Simulation summary

Crystal	Space group	System	measured	Functional	Remark	Result
orthorhombic Sn₂WTeS₈	#25	-	-	DFT (LDA)	doubtful: the cells may differ in a second way, such as a distortion that only some of them made, so their differences needn't come from the stated change	mean atomic volume 21.8 Å³/atom
rhombohedral Hg₂Zn₅S₆Te	#160	-1% isotropic strain within the (0001) plane	-	DFT (PBEsol)	-	lattice parameter a 3.908 Å; length of lattice vector c 69.17 Å; mass density 5.707 g cm⁻³; avg. NN distance rNN 2.371 Å; smallest first-neighbour distance of zinc 2.280 Å; longest Zn bond length in the first coordination shell 2.620 Å
monoclinic ordered Nb₀.₅Ta₀.₅W	#10	-0.8% isotropic strain within the (001) plane	-	MS2	-	density of states within about 0.2 eV of the Fermi energy 0.699 states/eV per atom; mean Fermi velocity ⟨vF⟩ 5.730 10⁵ m/s
AlN	F-43m	+1.5% biaxial strain in the (111) plane	AlN (F-43m): smallest direct gap 5.93 eV (film, spectroscopic ellipsometry)	GW (G0W0 from PBEsol)	-	calculated smallest valence-to-conduction band gap at the same k-point 5.388 eV
orthorhombic RhCo₂Ni	#25	-	-	r2SCAN+rVV10	-	magnetic moment 1.36 μB per atom
orthorhombic Mg₄SSeTe₂	#39	-	-	PBE0@PBE	-	calculated energy gap 3.69 eV
monoclinic Ru₂PdNiSi₈	#10	-	-	PET-OMat-S (machine-learned potential)	without LO-TO splitting	highest optical phonon frequency at Γ 363 cm^-1
orthorhombic PdAuSn₈	#21	-	-	DFT (r2SCAN)	doubtful	density of states within about 0.2 eV of the Fermi energy 0.400 states/eV per atom
monoclinic CoPt₂NiSi₄	#6	at a pressure of 3 GPa	-	DFT (r2SCAN)	-	density of states within about 0.2 eV of the Fermi energy 0.271 states/eV per atom
SnPtSe4	-	sheet, -1.2% biaxial strain in its plane	-	DFT (PBEsol)	-	total energy per atom referenced to zero strain 3.460 meV atom⁻¹; mean in-plane 2D stress (positive = tensile) -1.087 N/m
trigonal TiMoSeS	#156	-0.75% [112̄0] uniaxial strain	-	DFT (LDA)	-	mean atomic volume 14.8 Å³/atom
tetragonal La₃ScMn₂O₈	#99	-	-	PBE+U	-	magnetic moment 0.68 μB per atom
trigonal CoInCu	#156	-	-	MACE-MPA-0 (machine-learned potential)	-	B0 98 GPa
tetragonal MgZn₂O₃	#119	+1.2% isotropic strain within the (001) plane	-	rigid-ion Morse (force field)	without LO-TO splitting	highest optical phonon frequency at Γ 645 cm^-1
hexagonal TlSr₂AsCl₂	#187	-	-	MACE-MPA-0 (machine-learned potential)	without LO-TO splitting	highest optical phonon frequency at Γ 188 cm^-1
monoclinic Sc₂Cd₃SnO₈	#8	-	-	SevenNet-0 (machine-learned potential)	-	mean atomic volume 14.4 Å³/atom